Computed values

Crystal  Space group  System  Theory  Remark  Highest Γ-point phonon frequency [cm^-1]  experiment
ThSbTe  P4/nmm  -  PET-OMat-S (machine-learned potential)  without LO-TO splitting  151  -
RuSi2  Fm-3m  on the lattice of CoSi2  DFT (PBE)  without LO-TO splitting  383  -
tetragonal AgO  No. 131  -  DFT-LDA  without LO-TO splitting  511  -
rhombohedral Sc₂In₂YN₅  No. 160  -  PET-OMat-S (machine-learned potential)  without LO-TO splitting  597  -
cubic Rb₂S  -  ε_biax = -3% in the (001) plane  DFT (PBE)  without LO-TO splitting  152  -
ε-TiH₂  No. 139  -  vdW-DF2  without LO-TO splitting  1336  -
trigonal ordered AgGa₀.₅Al₀.₅O₂  No. 164  -  SevenNet-l3i5 (machine-learned potential)  without LO-TO splitting  676  -
FeCo2O4  Fd-3m  -  PET-OMat-S (machine-learned potential)  without LO-TO splitting  1060  -
trigonal ordered Cd₀.₅Zn₀.₅Se  No. 156  ε_biax = -0.5% in the (0001) plane  WC  without LO-TO splitting  218  -
SiC  P3m1  -  DFT (PBEsol)  without LO-TO splitting  925  SiC (3-layer polytype, F-43m): highest zone-centre phonon 795 cm⁻¹ (Raman)
trigonal Sn₂GeSeTe₂  No. 164  -  DFT (PBE)  without LO-TO splitting  152  -
cubic PbSiO₃  No. 221  -  DFT (PBE)  without LO-TO splitting  524  -